First-principles data

| Compound | Space group | Case | experiment | Functional | Result |
|---|---|---|---|---|---|
| MgIn2HfO6 | R3 | -1.5% uniaxial strain parallel to [11-20] | - | HSE06 | computed smallest direct gap 4.268 eV; energy relative to the unstrained cell 1.758 meV/atom; uniaxial stress, positive in tension -3.075 GPa |
| Cu2ScAlSe4 | I-42m | - | - | HSE06 | computed smallest direct gap 2.432 eV; hole mass (harmonic mean over directions) 0.822 m_e |
| SnGe3S4 | Pm | (001) biaxial strain, ε = -2.4% | Ge0.75Sn0.25S (Pnma): smallest direct gap 1.43 eV (nanostructure, diffuse reflectance) | r2SCAN+rVV10 | computed smallest direct gap 0.893 eV |
| LiHg2BSe4 | I-4 | - | - | r2SCAN+D3(BJ)-ATM | computed smallest direct gap 1.110 eV |